Calculated properties

When ordered LiSn0.5Ge0.5SeS (space group #42) is calculated with PBEsol, the lowest optical phonon frequency at Γ (imaginary shown as negative) is -70.02 1/cm, the ε∞ (isotropic average) is 10.59 and the long-wavelength refractive index n∞ averaged over polarisation directions is 3.255. We ran vdW-DF2 on TaWNb2P4 (space group Fmm2) and found that its computed VBM–CBM gap is 0.0 eV. When BiAuS2 (space group #166) ((0001) biaxial strain, ε = -0.75%) is calculated with HSE06, the computed minimum direct band gap is 2.358 eV, the E_strained − E_unstrained is 0.548 meV per atom and the average in-plane stress (tensile positive) is -0.410 GPa. When Na2KGd3S6 (space group #12) is calculated with HSE06, the mean atomic volume is 25 Å3/atom. As measured, MgSiO3 (R-3) has a volume of 8.75 Å³/atom (diffraction). We ran PET-OMat-S (machine-learned potential) on ilmenite-type magnesium metasilicate and found that its mean atomic volume is 9 Å3/atom. When Rb2PdF5 (space group P4/mmm) is calculated with r²SCAN, the computed VBM–CBM gap is 0.0 eV. We ran MACE-MPA-0+D3(BJ) (machine-learned potential) on gamma-gallium selenide (space group #160) (+1.6% [1-100] uniaxial strain) and found that its E_strained − E_unstrained is 1.522 meV per atom and its tension-positive uniaxial stress is 1.233 GPa. We ran PET-OMAD-S (machine-learned potential) on InBa2O3F (space group #129) ((001) plane strained biaxially by +2%, remaining dimensions unchanged) and found that its E_strained − E_unstrained is 8.307 meV per atom and its average in-plane stress (tensile positive) is 3.675 GPa. We ran BEEF-vdW on LuLaZnSiO6 (space group #146) and found that its lowest optical phonon frequency at Γ (imaginary shown as negative) is 121.1 1/cm. We ran HSE06 on NiAs-type niobium monosulfide and found that its computed VBM–CBM gap is 0.0 eV. We ran PBEsol on AuInSb2 (space group #65) and found that its lowest optical phonon frequency at Γ (imaginary shown as negative) is 58.16 1/cm. When SnCdSeTe (space group #160) (at the lattice parameters of CdZnSeTe) is calculated with r²SCAN (remark: doubtful: a control may not isolate what it is meant to, or may not be quite as described), the computed VBM–CBM gap is 0.0 eV. Experimentally, unstrained AuKSe2 (P4/mbm) has a volume of 27.16 Å³/atom (diffraction). When AuKSe2 (space group #127) ((100) biaxial strain, ε = -1%) is calculated with BEEF-vdW, the mean atomic volume is 29 Å3/atom. When Ni4AlCa (space group #216) (at the lattice parameters of CaMgNi4) is calculated with HSEsol, the DOS near EF (about ±0.2 eV) is 0.462 states/eV per atom. When ordered Ba0.25Sr0.5Ca0.25Se (space group #65) ((010) biaxial strain, ε = -0.75%) is calculated with TPSSh, the computed minimum direct band gap is 2.696 eV. We ran PBEsol on Al3Pd2La (space group #191) and found that its ρλ product along [001] is 14.86 10⁻¹⁶ Ω m².